BiMg2VO6 (bismuth magnesium vanadium oxide) (Pnma, No. 62) by r²SCAN => V quadrupolar coupling constant C_Q (absolute value) 1.15 MHz, highest ν_NQR(V) 0.235 MHz
V3As2 (vanadium arsenide) (P4/m, No. 83) by r²SCAN (remark: metallic, and in good metals electrons carry most of the heat) => ratio of bulk to shear moduli (K/G) 1.36, longitudinal sound velocity 5.65 km s⁻¹, transverse wave speed c_T 3.44 km s⁻¹, v_m 3.80 km s⁻¹, Debye temperature 458 K, minimum lattice thermal conductivity 1.1 W m⁻¹ K⁻¹
Sr3Rh4Zn2 intermetallic (C2/m, No. 12) by r²SCAN => magnetization 0.021 T, degree of spin polarisation at the Fermi energy -37 %
YAg2Au8 intermetallic (C2/m, No. 12) by r²SCAN => absorptive part of the interband relative permittivity at 0.5 eV 86, absorptive part of the interband relative permittivity at 0.75 eV 74, absorptive part of the interband relative permittivity at 1 eV 53, absorptive part of the interband relative permittivity at 1.25 eV 38, absorptive part of the interband relative permittivity at 1.5 eV 28, absorptive part of the interband relative permittivity at 2 eV 13
ZrTaC (zirconium tantalum carbide) (Pmmn, No. 59) by r²SCAN => EFG tensor eigenvalue V_zz for Zr 8.50 ×10²¹ V/m², zirconium electric field gradient (EFG) asymmetry parameter 0.21, Zr quadrupolar coupling constant C_Q (absolute value) 36.2 MHz, highest ν_NQR(Zr) 10.8 MHz, EFG tensor eigenvalue V_zz for Ta -28.4 ×10²¹ V/m², tantalum electric field gradient (EFG) asymmetry parameter 0.02
PbSe (lead selenide) (Cm, No. 8) by r2SCAN shifted to the HSE06 gap + spin-orbit coupling => n_b(589 nm) 4.42, 589 nm refractive index along an indicatrix axis inclined at 20° to a 4.40, principal index of refraction at λ = 589 nm with vibration direction 46° from c 4.66 [measured: PbSe (Fm-3m): refractive index 4.65 (at 1240 nm)]
Zr3N2 (P-3m1) by r²SCAN => minimum zirconium–nitrogen bond distance d_min 2.27 angstrom
Ru2Zn6Ge (ruthenium zinc germanide) (C2/m, No. 12) by r²SCAN => ruthenium 4d occupation number per atom 7.9, centroid of the occupied Ru 4d PDOS (E_F = 0) -2.35 eV, zinc 3d occupation number per atom 10, centroid of the occupied Zn 3d PDOS (E_F = 0) -7.78 eV, germanium 4s occupation number per atom 1.5, centroid of the occupied Ge 4s PDOS (E_F = 0) -9.79 eV
C10H14Cl2CoN2O2 (P-1, No. 2) by r2SCAN+rVV10 => V/N 9.6 A^3/atom [measured: volume 10.18 Å³/atom (293 K, diffraction)]
La2Zn15Ga2 (R-3m) by r²SCAN => E_form -0.30 eV per atom
AgSn2SbSe4 (P2/m, No. 10) by r2SCAN+rVV10 => average QTAIM charge of Ag 0.38 e, average QTAIM charge of Sn 0.92 e, average QTAIM charge of Sb 0.90 e, average QTAIM charge of Se -0.78 e
MgNi5Al6 intermetallic (Cmmm, No. 65) by r²SCAN => minimum nickel–aluminum bond distance d_min 2.44 angstrom, minimum magnesium–aluminum bond distance d_min 2.61 angstrom
Bi2NiRuO6 (bismuth nickel ruthenium oxide) (P21/c, No. 14) by r2SCAN+U => average Bader volume of Bi 16.8 Å^3, average Bader volume of Ni 9.0 Å^3, average Bader volume of Ru 10.7 Å^3, average Bader volume of O 11.6 Å^3
Ca3Zn2P4 (calcium zinc phosphide) (C2/m, No. 12) by r²SCAN => E_form -1.02 eV per atom
BaCaO2 (barium calcium oxide) (Pnma, No. 62) by r²SCAN => single-crystal elastic constant C11 169 GPa, single-crystal elastic constant C12 52.3 GPa, single-crystal elastic constant C13 41.3 GPa, single-crystal elastic constant C22 129 GPa, single-crystal elastic constant C23 55.0 GPa, single-crystal elastic constant C33 158 GPa
Cs2LiPS4 (P-1, No. 2) by r2SCAN+rVV10 shifted to the HSE06 gap => lowest photon energy with direct absorption coefficient α_dir ≥ 1 μm⁻¹ 4.20 eV, calculated offset of the absorption onset above the band gap 0.19 eV, lowest photon energy with direct absorption coefficient α_dir ≥ 10 μm⁻¹ 4.70 eV, absorption coefficient at 589 nm from direct transitions 0.00 per μm, limiting efficiency of a 0.5-micrometre-thick solar cell based on the direct absorption spectrum 0.0 %